[r2SCAN+D3] FeBr2 (P-3m1) (remark: D3 may have made this false): Fe spin magnetic moment ms = 3.54 μ_B; vs experimental value: ordered moment = 4.2 μB (for Fe, 4.2 K)
[RPBE] EuKPSe₄ (P2₁/m): cell length a = 7.129 Å, b-axis lattice constant = 7.165 Å, c lattice constant = 9.564 Å, beta = 106.98 deg; vs experimental value: a = 6.847, b = 6.952, c = 9.044 Å (crystal structure refinement, on the paper's own axes)
[B3LYP] orthorhombic PdSe₂ (Pbca) (remark: it relaxed far from the starting structure; the highest of several in any direction): zone-center LO phonon frequency = 247 cm⁻¹
[GGA-PBE] Al₄BaSe₇ (Pc): formation enthalpy = -1.10 eV/atom
[BEEF-vdW] orthorhombic SiP (Cmc21): formation enthalpy = -0.17 eV/atom; vs experimental value: formation enthalpy = -62 kJ/mol, or -0.321 eV/atom (298 K, relative to white phosphorus)
[PBEsol, Reuss's bound at 300 K, on the crystal relaxed again in that] B₆Eu (Pm3̄m): bulk elastic modulus = 152 GPa; vs experimental value: bulk modulus = 157 GPa (single crystal, 298 K, X-ray compression)
[revPBE] Y-211 (BaCuO₅Y₂): average volume per atom = 14.3 Å^3/atom; vs experimental value: volume = 13.64 Å³/atom (293 K, diffraction)
[RPBE] Ba₃Er₂P₄S₁₆ (Pbcn): cell length a = 19.952 Å, b-axis lattice constant = 10.638 Å, c lattice constant = 12.999 Å; vs experimental value: a = 19.078, b = 10.241, c = 12.568 Å (293 K, diffraction, on the paper's own axes)
[HSE06+D3] CuK₂NbS₄ (Fddd): cell length a = 5.507 Å, b-axis lattice constant = 12.704 Å, c lattice constant = 22.331 Å; vs experimental value: a = 5.585, b = 13.132, c = 23.126 Å (diffraction, on the paper's own axes)
[r²SCAN] Ca5(PO4)3F (P63/m): cohesive energy = 5.89 eV/atom
[GGA-PBEsol] Hg₂O₄S (P2/c): formation enthalpy = -1.00 eV/atom; vs experimental value: formation enthalpy = -741.99 kJ/mol (298 K)
[HSE] ClHg (I4/mmm): average volume per atom = 31.2 Å^3/atom; vs experimental value: volume = 27.35 Å³/atom (diffraction)
[r2SCAN+rVV10] NiSbY (F4̄3m): cell length a = 6.306 Å; vs experimental value: a = 6.312 Å (diffraction)
[r2SCAN+D3] As₂BaMn₂ (I4/mmm): longitudinal wave velocity vl = 4.06 km/s, transverse sound velocity vt = 2.36 km/s, TD = 272 K; vs experimental value: Debye temperature = 246 K (tetragonal ThCr2Si2-type, calorimetric, low-temperature heat capacity)
[GGA-PBEsol] Ba3Tb2P4S16 (Pbcn): formation enthalpy = -1.23 eV/atom
[r²SCAN] ScF3 (Pm-3m): cohesive energy = 5.90 eV/atom; vs experimental value: cohesive energy = 5.86 eV per atom (heats of formation)